Calculated properties

Task: estimate the PBEsol result for a (100)-oriented GeSiN2O surface (P21) (9.6 Å film).
Answer: CBM depth below vacuum 3.99 eV

In experiments on Ba2PbO4 (I4/mmm), the optical gap is 1.45 eV (from a Tauc plot, at an unstated temperature, by diffuse reflectance, on a powder).
Q: What does HSE06@PBE give for Ba2PbO4 (Pbam)?
A: The calculated E_g is 2.33 eV.